{"formula": "ScHf5C6", "sg": "C2/m", "case": "(010) face, 9.8 Å film", "xc": "r2SCAN+SOC", "work function [eV]": 3.73}
{"formula": "ordered Sb2S1.5Se1.5", "sg": "Pmc2_1", "case": "two-dimensional crystal, 1 layer", "xc": "LDA", "calculated band gap [eV]": 0.93, "measured": "Sb2S1.5Se1.5 (alloy, Pnma): band gap 1.33 eV (nanostructure, optical absorption)"}